[r2SCAN meta-GGA] NaNbS2 (#187): theoretical lowest direct band-gap energy E_dir = 1.552 eV
[DFT (PBEsol)] B2 YZn (#221): electronic density of states near the Fermi level (within about 0.2 eV) = 1.141 states/eV per atom, average Fermi velocity = 2.914 10⁵ m/s, G_VRH = 34.77 GPa, isotropic Young's modulus in the Voigt–Reuss–Hill (VRH) scheme = 88.77 GPa, C11 = 95.75 GPa, C12 = 51.49 GPa [experimental value: C11 = 94 GPa, C12 = 46.5 GPa (single crystal, single-crystal measurement)]
[HSE06 hybrid DFT] Sc2CoIn (#65) (remark: doubtful: it relaxed to a cell whose proportions differ from the given one's by over 8%): electronic density of states near the Fermi level (within about 0.4 eV) = 0.337 states/eV per atom, near-EF spin polarization = 13.42 %, largest on-site spin moment = 1.851 μB
[HSE06 hybrid DFT] B7PSb6 (#119) (remark: doubtful: it includes the strain energy of another functional's geometry): formation energy = 0.26 eV atom⁻¹
[vdW-DF-cx] Al3P2Sb (#115): formation energy = -0.40 eV atom⁻¹
[HSE06 hybrid DFT] Rb2PdH2 (I4/mmm), on the lattice of Cs2PdH2: theoretical bandgap = 1.66 eV
[SevenNet-l3i5 (machine-learned potential)] V5Ni (#65): G_VRH = 45.64 GPa, isotropic Young's modulus in the Voigt–Reuss–Hill (VRH) scheme = 126.7 GPa, Poisson's ratio (Voigt–Reuss–Hill average) = 0.388, longitudinal acoustic velocity (polycrystalline average) = 6.151 km s⁻¹, vt (polycrystal) = 2.628 km s⁻¹, θD from elastic constants = 374.9 K
[DFT-LDA] NbW2S4Te2 (Cm): formation energy = -0.77 eV atom⁻¹
[HSEsol] Zr3Cd3Cu2 (#189), on the lattice of Zr3Au3Cu2: electronic density of states near the Fermi level (within about 0.2 eV) = 0.802 states/eV per atom
[PET-OMat-S (machine-learned potential)] BaPt2Cd (#166): G_VRH = 23.54 GPa, isotropic Young's modulus in the Voigt–Reuss–Hill (VRH) scheme = 61.52 GPa, C11 = 129.9 GPa, C12 = 63.19 GPa, C13 = 10.23 GPa, C33 = 82.27 GPa
[HSE06 hybrid DFT] Pb5CdSe3Te3 (#156): theoretical bandgap = 0.98 eV
[MS1] AlGe2Sb (I-42d), -0.8% biaxial strain in the (001) plane: theoretical lowest direct band-gap energy E_dir = 0.688 eV
[HSE06 hybrid DFT] β-SrSi2 (I41/amd) (remark: doubtful: it includes the strain energy of another functional's geometry): formation energy = -0.34 eV atom⁻¹ [experimental value: formation enthalpy = -120.9 kJ/mol (298 K, Knudsen effusion mass spectrometry and weight loss)]
[r2SCAN meta-GGA] TiAgB (Cmcm), -1.2% biaxial strain in the (100) plane: electronic density of states near the Fermi level (within about 0.2 eV) = 0.371 states/eV per atom, mean in-plane stress σ∥ (positive = tensile) = -3.328 GPa
[BEEF-vdW] CdPbTeO6 (#149): theoretical bandgap = 0.46 eV
[DFT (PBEsol)] AcHgO6I (P312), +3% biaxial strain in the (10-10) plane, other dimensions held (remark: doubtful): εs = 18.3
[HISS] CaLaSi2 (#63), on the lattice of BaLaSi2: theoretical bandgap = 0.00 eV
[rVV10] CdPb2I6 (C2/m): bulk modulus B0 = 17 GPa
[PET-OMAD-S (machine-learned potential)] SrInAlGe2 (#156): G_VRH = 25.20 GPa, isotropic Young's modulus in the Voigt–Reuss–Hill (VRH) scheme = 64.73 GPa, C11 = 96.87 GPa, C12 = 34.01 GPa, C13 = 29.31 GPa, C33 = 75.37 GPa
[r2SCAN meta-GGA] NbVW2 (#225): C44 = 45.23 GPa, Poisson's ratio (Voigt–Reuss–Hill average) = 0.384, longitudinal acoustic velocity (polycrystalline average) = 4.950 km s⁻¹, vt (polycrystal) = 2.145 km s⁻¹, θD from elastic constants = 288.3 K
[DFT (PBEsol)] Ti3Cu2 (I4/mmm), at 8 GPa: minimum optical phonon frequency ω_min at the Γ point (imaginary modes negative) = 163.3 cm-1
[r²SCAN+rVV10] CaCo2SiGa (#107): electronic density of states near the Fermi level (within about 0.2 eV) = 0.522 states/eV per atom
[r2SCAN meta-GGA] Sr2MgBi2 (#36): conduction-band effective mass = 0.09 m_e
[SCAN] Pd (Fm-3m): cell volume per atom = 14.9 Å^3/atom [experimental value: volume = 14.75 Å³/atom (diffraction)]
[DFT (PBEsol)] Sn4Ge7Si (#156): C33 = 120.4 GPa, C44 = 26.96 GPa, Poisson's ratio (Voigt–Reuss–Hill average) = 0.285, empirically predicted hardness HV = 4.279 GPa, longitudinal acoustic velocity (polycrystalline average) = 4.204 km s⁻¹, vt (polycrystal) = 2.306 km s⁻¹
[r2SCAN meta-GGA] Ba3Sr4O7 (#71), -1.2% uniaxial strain along [001] (remark: without LO-TO splitting): highest phonon wavenumber at q = 0 (without LO–TO splitting) = 444 cm-1
[AM05] Mg2Cd3Te5 (#166): electronic density of states near the Fermi level (within about 0.2 eV) = 0.351 states/eV per atom
[HSE06 hybrid DFT] TlHF2 (R-3m), +0.5% uniaxial strain along [0001]: theoretical bandgap = 4.86 eV
[r²SCAN+rVV10] Ti2MnFeRu4 (#139): electronic density of states near the Fermi level (within about 0.2 eV) = 0.542 states/eV per atom, near-EF spin polarization = 64.07 %, largest on-site spin moment = 3.523 μB
[DFT (PBEsol)] TaRhPtPd (#119) (remark: without LO-TO splitting): highest phonon wavenumber at q = 0 (without LO–TO splitting) = 205 cm-1
[SevenNet-l3i5 (machine-learned potential)] MgLa2YN (#123) (remark: without LO-TO splitting): highest phonon wavenumber at q = 0 (without LO–TO splitting) = 256 cm-1
[PET-MAD-S 1.6 (machine-learned potential)] Zr2CoSi2 (#12), +0.8% uniaxial strain along [010] (remark: without LO-TO splitting): highest phonon wavenumber at q = 0 (without LO–TO splitting) = 406 cm-1